Within r2SCANh, CdCl2-type MnCl2 is found to have a calculated smallest direct gap of 5.15 eV.
Within HSE06+D3, MnCu6La4S10 (P-1) (remark: D3 may have made this false) is found to have an a of 6.518 Å, a lattice parameter b of 7.235 Å, a lattice constant c of 8.661 Å, an angle between the b and c axes of 83.65 °, an angle between the a and c axes of 74.68 ° and a unit-cell parameter γ of 89.93 °.
Within HSE06+D3, danburite (CaSi2B2O8) is found to have a calculated bandgap of 7.78 eV.
In experiments on Ni12Yb2P7 (P-6), a = 9.051, c = 3.658 Å (diffraction). Within HSEsol, Ni12Yb2P7 (P-6) is found to have an a of 8.908 Å and a lattice constant c of 3.584 Å.
Experimentally, SrO (Fm-3m) has a smallest direct gap of 5.79 eV (NaCl type, single crystal, 2 K, direct gap at X point). Within r2SCAN0, rock-salt SrO (Fm-3m) (on the r2SCAN structure) is found to have a calculated smallest direct gap of 5.95 eV.
CdMoTeO6 (P-421m) was studied in BEEF-vdW, where its formation energy from the elements equals -1.53 eV per atom.
Within vdW-DF-cx, K3Ta2AsS11 (Cc) is found to have a formation energy from the elements of -0.90 eV per atom.
cubic SnBaO3 was studied in B3LYP, where its elastic constant C33 equals 264 GPa, its elastic constant C44 equals 99.5 GPa and its elastic constant C66 equals 99.5 GPa.